First-principles data

## Cu2HgSnSeS2Te (space group Cm)
BEEF-vdW results
volume: 25.8 Å³ per atom

## In₃As₂Sb (space group P-3m1), [0001] axis strained uniaxially by +2.4%
MS-B86bl results
volume: 24.9 Å³ per atom

## SnMoS₄ (space group Pmmn)
r2SCAN+D3(BJ) results
volume: 20.5 Å³ per atom

## Pd₄Mo₄VTi₃ (space group Pmm2)
DFT-PBEsol results
volume: 14.9 Å³ per atom

## Ga₂Sn₄S (space group C2/m)
DFT-PBEsol results
volume: 23.2 Å³ per atom

## BiAg₃Se₄ (space group Fmm2)
DFT (r2SCAN) results
volume: 28.3 Å³ per atom

## Zn₅MgSTe₃Se₂ (space group Pm)
DFT (LDA) results
volume: 24.4 Å³ per atom

## Pd4InGa5 (space group Cm)
DFT (r2SCAN) results
volume: 16.8 Å³ per atom

## MgAl₂O₄ (magnesium aluminum oxide) (space group R3m)
DFT-PBEsol results
volume: 9.5 Å³ per atom
measured: MgAl2O4 (Fd-3m): volume = 9.45 Å³/atom (diffraction)

## BiBa₂Li₂Sb (space group Imma), (001) biaxial strain, ε = +2%
DFT-PBEsol results
volume: 31.4 Å³ per atom

## AlNiWTa (space group F-43m)
rMS-RPBEl results
volume: 14.8 Å³ per atom

## Sn₃Ge₇C₂ (space group Cm)
PET-OMAD-S (machine-learned potential) results
remark: doubtful: it relaxed to a cell whose proportions differ from the given one's by over 8%
volume: 20.4 Å³ per atom

## PtRh₂Lu₃ (space group P4/mmm)
HSE03 results
volume: 19.2 Å³ per atom

## Ni₃Pd₃Ge₂Si₂ (space group Cm)
DFT-PBEsol results
volume: 13.8 Å³ per atom

## Cu₃SrBa₂As₃ (space group R32), R32-type order, 42% pairs of dissimilar atoms
r2SCAN+SOC results
volume: 24.2 Å³ per atom

## ZrPdF₆ (space group R-3)
DFT (r2SCAN) results
volume: 15.0 Å³ per atom